Within r²SCAN+rVV10, tolovkite (IrSbS) (P213) is found to have a calculated smallest direct gap of 1.864 eV.

The (10-11) surface of SrMg2As2 (P-3m1) (10.1 Å film) was studied in HISS, where its calculated smallest direct gap equals 2.481 eV.

A (101̄0)-oriented surface of CdSe₄Sn₃ (R3̄m) (3.6 Å film) was studied in HISS, where its calculated smallest direct gap equals 0.967 eV.

A (0 0 1)-oriented surface of Br₂Cl₄Tl₂W (C2/m) (11.4 Å film) was studied in HSE06 (remark: doubtful), where its calculated smallest direct gap equals 0.621 eV.

Within SOGGA, a (0 0 1)-oriented surface of BaO₄W (P2₁/m) (14.6 Å film) is found to have a calculated smallest direct gap of 2.672 eV.

Within MGGAC, Al₂As₃Ga₃Sb₂ (Cm) is found to have a calculated smallest direct gap of 1.808 eV.

Within GW (G0W0 from r²SCAN), InAlP2 (I-42d) is found to have a calculated smallest direct gap of 2.277 eV. When Al0.5In0.5P (alloy, F-43m) is measured, the smallest direct gap is 2.61 eV (film, 6e+17 carriers per cm³, p-type cladding layer in laser structure, photoreflectance).

W4MoS6Te4 (Cm) was studied in HSE06+D3(BJ), where its calculated smallest direct gap equals 1.712 eV and its hole effective mass mh* harmonically averaged over directions equals 0.922 m₀.

Within HSE06, a (0 1 0)-oriented surface of MgS₂Zn (Pnma) (5.5 Å film) is found to have a calculated smallest direct gap of 3.066 eV.

Within r2SCAN, a (112̄0)-oriented surface of HgSSn (P3m1) (7.9 Å film) is found to have a calculated smallest direct gap of 1.558 eV.

A (0 1 0)-oriented surface of As₄La₅P (Immm) (9.1 Å film) was studied in HSE06, where its calculated smallest direct gap equals 0.180 eV.

S₄Se₂SnW₂ (Cm) was studied in HSE06@PBE, where its calculated smallest direct gap equals 0.935 eV.

Within HSE06, a (112̄0)-oriented surface of GeN₂Zn (R3m) (6.4 Å film) is found to have a calculated smallest direct gap of 1.825 eV. Experimentally, bulk GeN2Zn (orthorhombic, Pna21) has a band gap of 3.3 eV.

A (1 1 0)-oriented surface of Cu₂S₃Si (Cmc2₁) (16.3 Å film) was studied in HISS, where its calculated smallest direct gap equals 3.406 eV. In experiments on bulk Cu2S3Si (Cc), the band gap is 2.56 eV (powder).

CdAlSbSe (R3m) was studied in HSE12s, where its calculated smallest direct gap equals 1.283 eV.

Within HSE06, a (112̄0)-oriented surface of AlGa₃P₂Sb₂ (P3m1) (8.2 Å film) is found to have a calculated smallest direct gap of 1.901 eV.